Computed values

1. D03 trimanganese silicide, +0.5% (001) biaxial strain: DFT (r2SCAN) density of states N(E) averaged over approximately EF ± 0.2 eV 0.572 states/eV per atom, average vF 2.634 10⁵ m/s, spin polarization near the Fermi level 59.88 %, highest spin moment of any atom 2.871 μB [observed: unstrained Mn3Si (Fm-3m): ordered moment 0.19 μB (single crystal, for Mn, single-crystal neutron diffraction)]
2. In₂Cu₂Sn₃ in I4/mmm, tetragonal: hybrid DFT (HSE06) density of states N(E) averaged over approximately EF ± 0.2 eV 0.388 states/eV per atom
3. Y₂Co₅P₂ in P4/mmm, tetragonal: PBEsol+SOC density of states N(E) averaged over approximately EF ± 0.2 eV 0.645 states/eV per atom, highest spin moment of any atom 0.434 μB, maximum on-site orbital magnetic moment (absolute value) 0.034 μB
4. Ca8Co in Fm-3m: hybrid DFT (HSE06) (remark: doubtful) density of states N(E) averaged over approximately EF ± 0.2 eV 0.583 states/eV per atom
5. TaMoIr₂Co₄ in Cmmm, orthorhombic, [001] axis strained uniaxially by -1.5%: DFT-PBEsol density of states N(E) averaged over approximately EF ± 0.2 eV 0.821 states/eV per atom, spin polarization near the Fermi level 5.71 %, highest spin moment of any atom 0.088 μB, strain energy 2.969 meV per atom, axial stress under uniaxial loading (tensile positive) -4.881 GPa
6. BaIrPb in P4/nmm, tetragonal, under 2 GPa: DFT (r2SCAN) density of states N(E) averaged over approximately EF ± 0.2 eV 0.688 states/eV per atom
7. LuNiPd₃In in R3m, rhombohedral: MGGAC density of states N(E) averaged over approximately EF ± 0.2 eV 0.563 states/eV per atom
8. Sc2CoGaGe in C2/m: r²SCAN+rVV10 density of states N(E) averaged over approximately EF ± 0.2 eV 0.592 states/eV per atom
9. Pd7Sn3 in C2/m, +1% biaxial strain in the (001) plane: DFT-PBEsol density of states N(E) averaged over approximately EF ± 0.2 eV 0.407 states/eV per atom, strain energy 2.430 meV per atom, mean in-plane normal stress in the tension-positive convention 2.221 GPa
10. WAlO₄ in Cmmm, orthorhombic, ε_biax = +1.5% in the (001) plane, all other strains zero: r²SCAN-L density of states N(E) averaged over approximately EF ± 0.2 eV 0.186 states/eV per atom, strain energy 7.535 meV per atom, mean in-plane normal stress in the tension-positive convention 8.594 GPa
11. Sr₂CdGeN in P2₁/m, monoclinic, -3% (001) biaxial strain: DFT-PBEsol density of states N(E) averaged over approximately EF ± 0.2 eV 0.403 states/eV per atom, mean in-plane normal stress in the tension-positive convention -3.208 GPa
12. CeIrAl₄Ga₂ in P4/mmm, tetragonal: PBEsol+SOC density of states N(E) averaged over approximately EF ± 0.2 eV 1.242 states/eV per atom
13. CuTa₂Sb₃ in P4̄m2, tetragonal: DFT (r2SCAN) density of states N(E) averaged over approximately EF ± 0.2 eV 0.536 states/eV per atom
14. Au₇Al in I4/mmm, tetragonal: hybrid DFT (HSE06) density of states N(E) averaged over approximately EF ± 0.2 eV 0.211 states/eV per atom
15. Ti₄InSiC₂ in P6̄m2, hexagonal: hybrid DFT (HSE06) density of states N(E) averaged over approximately EF ± 0.2 eV 0.287 states/eV per atom, Hill shear modulus 123.0 GPa, Young's modulus (Voigt–Reuss–Hill average) 294.0 GPa, elastic modulus C11 330.5 GPa, elastic modulus C12 82.30 GPa, elastic modulus C13 77.26 GPa
16. tungsten diarsenide in Cmc2₁, orthorhombic: hybrid DFT (HSE06) density of states N(E) averaged over approximately EF ± 0.2 eV 0.118 states/eV per atom
17. α-molybdenum diboride: r²SCAN+rVV10 density of states N(E) averaged over approximately EF ± 0.2 eV 0.475 states/eV per atom, average vF 6.664 10⁵ m/s, Hill shear modulus 168.3 GPa, Young's modulus (Voigt–Reuss–Hill average) 428.9 GPa, elastic modulus C11 622.0 GPa, elastic modulus C12 133.9 GPa [observed: MoB2 (phase not stated): Young's modulus 569 GPa]
18. Y₄Zn₃In in R3̄m, rhombohedral, +2% (112̄0) biaxial strain: DFT-PBEsol density of states N(E) averaged over approximately EF ± 0.2 eV 0.926 states/eV per atom, strain energy 6.847 meV per atom, mean in-plane normal stress in the tension-positive convention 2.459 GPa
19. MoPt₃ in R3̄m, rhombohedral: DFT (r2SCAN) density of states N(E) averaged over approximately EF ± 0.2 eV 0.812 states/eV per atom, average vF 5.288 10⁵ m/s, Hill shear modulus 82.94 GPa, Young's modulus (Voigt–Reuss–Hill average) 225.7 GPa, elastic modulus C11 407.4 GPa, elastic modulus C12 250.7 GPa
20. CuTi₂Sb₃ in P4̄m2, tetragonal: DFT (r2SCAN) density of states N(E) averaged over approximately EF ± 0.2 eV 0.708 states/eV per atom, Hill shear modulus 54.88 GPa, Young's modulus (Voigt–Reuss–Hill average) 139.2 GPa, elastic modulus C11 164.4 GPa, elastic modulus C12 78.96 GPa, elastic modulus C13 61.53 GPa
21. CsRbRhCl4Br2 in I-4m2: DFT (LDA) density of states N(E) averaged over approximately EF ± 0.2 eV 0.953 states/eV per atom, spin polarization near the Fermi level -52.40 %, highest spin moment of any atom 0.556 μB
22. HgSc2Zr in P4/mmm: DFT (r2SCAN) density of states N(E) averaged over approximately EF ± 0.2 eV 0.920 states/eV per atom, average vF 2.660 10⁵ m/s
23. RuCoNi₂Al₄ in Amm2, orthorhombic: OFR2 density of states N(E) averaged over approximately EF ± 0.2 eV 0.376 states/eV per atom, spin polarization near the Fermi level 20.88 %, highest spin moment of any atom 0.659 μB
24. CoRuNiSi₆ in P3m1, trigonal: DFT (LDA) density of states N(E) averaged over approximately EF ± 0.2 eV 0.363 states/eV per atom
25. Mo₂TaS₆ in C2/m, monoclinic: rVV10 density of states N(E) averaged over approximately EF ± 0.2 eV 0.214 states/eV per atom
26. FeCo2Sn in P4/mmm: DFT (LDA) (remark: doubtful: it relaxed to a cell whose proportions differ from the given one's by over 8%) density of states N(E) averaged over approximately EF ± 0.2 eV 1.224 states/eV per atom, average vF 1.686 10⁵ m/s, spin polarization near the Fermi level -74.48 %, highest spin moment of any atom 2.429 μB, magnetocrystalline anisotropy energy (MAE, easy axis positive) -0.011 meV per atom, E_MCA/V (easy axis positive) -0.139 MJ/m³
27. Cr₃Re₄ in I4/mmm, tetragonal, [100], [001] shear strain component = +2.25%: DFT (r2SCAN) density of states N(E) averaged over approximately EF ± 0.2 eV 0.962 states/eV per atom, strain energy 3.101 meV per atom, τ 3.345 GPa
28. MnNbS₄ in P2/m, monoclinic: HSE06+D3(BJ) density of states N(E) averaged over approximately EF ± 0.2 eV 0.157 states/eV per atom, spin polarization near the Fermi level 58.64 %, highest spin moment of any atom 3.796 μB
29. TaTi4W5 in P4/mmm: hybrid DFT (HSE06) density of states N(E) averaged over approximately EF ± 0.2 eV 1.195 states/eV per atom
30. ZrTi₂V₆ in C2/m, monoclinic, under 15 GPa: DFT (LDA) density of states N(E) averaged over approximately EF ± 0.2 eV 1.509 states/eV per atom
31. TiTa₂NiSi₄ in Pm, monoclinic: DFT-PBEsol density of states N(E) averaged over approximately EF ± 0.2 eV 0.370 states/eV per atom
32. GdC2 in C2/c: hybrid DFT (HSE06) density of states N(E) averaged over approximately EF ± 0.2 eV 0.222 states/eV per atom, spin polarization near the Fermi level -1.88 %, highest spin moment of any atom 6.981 μB